How well do first-principles methods describe C3H7O2N (P-1)?

Volume. Calculations give 8.66 Å³/atom with r2SCAN+rVV10, 8.964 Å³/atom with r2SCAN+D3(BJ)-ATM, 8.993 Å³/atom with HSE06+D3, 8.878 Å³/atom with r2SCAN+D3(BJ), 8.802 Å³/atom with PET-OMAD-S+D3(BJ) (machine-learned potential), 8.026 Å³/atom with LDA and 8.915 Å³/atom with rVV10. In the lab it is 9.91 Å³/atom (diffraction).

Formation energy. Calculations give -0.502 eV/atom with r2SCAN+rVV10, -0.52 eV/atom with r2SCAN+D3(BJ) and -0.519 eV/atom with rVV10. Experiment gives -517.1 kJ/mol, or -0.4123 eV/atom (formation enthalpy).